Task: estimate the r2SCAN+rVV10 result for Y3IrI3 (P21/m).
Answer: volume 31.8 Å3/atom

Task: estimate the r2SCAN result for rhombohedral MgCdO₂ (R3̄m).
Answer: volume 11.2 Å3/atom

Task: estimate the vdW-DF3-opt2 result for monoclinic Zn₂P₂Se₆ (C2/m).
Answer: volume 22.9 Å3/atom

Task: estimate the r2SCAN+rVV10 result for monoclinic Li₂NbOCl₄ (C2/m).
Answer: volume 18.9 Å3/atom

Q: What does r2SCAN give for tetragonal ZrV₂H₃ (P4/nmm)?
A: The volume is 9.5 Å3/atom.

Task: estimate the r2SCAN result for rock-salt EuS (Fm3̄m).
Answer: volume 25.3 Å3/atom
Experimentally, it has a volume of 26.58 Å³/atom (diffraction).

Task: estimate the PBEsol result for orthorhombic CoTe₂ (Pnnm).
Answer: volume 20.9 Å3/atom
Experiment gives CoTe2 (Pnnm) a volume of 21.60 Å³/atom (diffraction).

Task: estimate the r2SCAN+rVV10 result for CaBi2Te4 (R-3m).
Answer: volume 34.4 Å3/atom

Task: estimate the rev-vdW-DF2 result for cubic PtGa₂Cl₆ (Fm3̄m).
Answer: volume 24.3 Å3/atom

Q: What does r2SCAN give for orthorhombic HfP₂ (Pnma)?
A: The volume is 16.4 Å3/atom.

Task: estimate the r2SCAN result for CaCu5-type LaNi5 (P6/mmm).
Answer: volume 14.0 Å3/atom
As measured, LaNi5 (P6/mmm) has a volume of 14.46 Å³/atom (diffraction).

Q: What does r2SCAN give for hexagonal Hf₃Zr₃RuBi₂ (P6̄2m)?
A: The volume is 22.2 Å3/atom.

Q: What does r2SCAN give for MgThN2 (I41/amd)?
A: The volume is 15.6 Å3/atom.

Task: estimate the PBEsol result for AuCu3-type UIr₃.
Answer: volume 16.0 Å3/atom
In the lab, UIr3 (Pm-3m) shows a volume of 16.45 Å³/atom (diffraction).

Q: What does r2SCAN+rVV10 give for hexagonal RhSeCl (P6₃mc)?
A: The volume is 20.6 Å3/atom.

Task: estimate the r2SCAN result for tetragonal PmRu₂P₂ (I4/mmm).
Answer: volume 16.2 Å3/atom